Q: What does DFT-r2SCAN give for Au3Cu intermetallic (P6_3/mmc, hexagonal)?
A: The average volume per atom is 16 Å³/atom.
As measured, Au3Cu (Pm-3m) has a volume of 15.58 Å³/atom (diffraction).

Task: estimate the DFT-HSE06 result for CaCu2SiO4 (I-42m, tetragonal) (remark: doubtful: it relaxed to a cell whose proportions differ from the given one's by over 8%).
Answer: average volume per atom 12 Å³/atom

Q: What does DFT-HSE06 give for KYIn2I6 (R3)?
A: The average volume per atom is 48 Å³/atom.

Q: What does DFT-PBEsol give for Hf2CoN (Cmcm)?
A: The average volume per atom is 14 Å³/atom.

Q: What does MACE-MPA-0 (machine-learned potential) give for Mg2SnGeAs4 (I-4, tetragonal)?
A: The average volume per atom is 27 Å³/atom.

Q: What does rSCAN give for Rb2ZnGeS4 (I-42m, tetragonal)?
A: The average volume per atom is 25 Å³/atom.

Task: estimate the SevenNet-l3i5 (machine-learned potential) result for La3CoSn intermetallic (Pm-3m, cubic) (under biaxial strain of -1.6% in the (111) plane).
Answer: average volume per atom 31 Å³/atom

Q: What does DFT-r2SCAN give for Cd4Zn3S5Te2 (R3m, rhombohedral) (under biaxial strain of -1% in the (0001) plane)?
A: The average volume per atom is 25 Å³/atom.